Simulation summary

Crystal, Space group, System, Theory, Volume per atom [A^3/atom], observed
InGa2Al2As5, I-4m2, -, PBEsol, 23.8, -
K4Cu4SeS3, Imm2, -, r2SCAN, 22.1, -
Hf3C2N, I4/mmm, -, r2SCAN, 12.2, -
Cu3AsS4, P-43m, +1% biaxial strain parallel to (111), mBEEF, 18.7, unstrained Cu3AsS4 (Pmn21): volume = 18.46 Å³/atom (diffraction)
Rb2NaLiS2, P-4m2, -, vdW-DF-cx, 25.6, -
GeS2, Fdd2, uniaxial strain ∥ [010]: -1.6%, HSE12s, 28.2, unstrained GeS2 (Fdd2): volume = 24.82 Å³/atom (diffraction)
SrSbAs, Cmcm, -, PBEsol, 27.9, -
Ge5Si2C, P3m1, uniaxial strain ∥ [11-20]: +0.75%, HISS, 19.0, -